Calculated properties

Calculations on TiIn2 (I4/mmm) with DFT (PBE) yield an average electron speed at the Fermi level of 3.725 10⁵ m/s.

With PET-OMAD-S (machine-learned potential), we obtain for ordered Mg0.5Zn0.5O (P3m1) a volume of 11.9 Å3/atom.

Experiment gives ScPd3 (Pm-3m) a volume of 15.79 Å³/atom (diffraction). Calculations on AuCu3-type ScPd3 with SevenNet-0 (machine-learned potential) yield a volume of 16.2 Å3/atom.

Experiment gives unstrained Li (Im-3m) a volume of 21.63 Å³/atom (293 K, diffraction). Calculations on lithium (Li) (Im-3m) (biaxial ε∥ = +1.6%, (001) plane) with MEAM (force field) yield a volume of 22.4 Å3/atom.

With PBE+D3(BJ), we obtain for GaBP2 (R3m) (biaxial ε∥ = +2%, (0001) plane) a theoretical min. direct gap of 1.061 eV.

In experiments on AlP (F-43m), the band gap is 2.52 eV. With WC, we obtain for zinc-blende aluminum phosphide (F-43m) a theoretical band gap Eg of 1.46 eV.

In experiments on unstrained CaS (NaCl structure, Fm-3m), the smallest direct gap is 5.34 eV (2 K, at X). Calculations on B1 calcium sulfide (-1.2% uniaxial strain parallel to [001]) with GW (G0W0@PBE) yield a theoretical min. direct gap of 4.915 eV.

With PET-MAD-S 1.6 (machine-learned potential), we obtain for Zr2InN MAX phase a volume of 17.6 Å3/atom.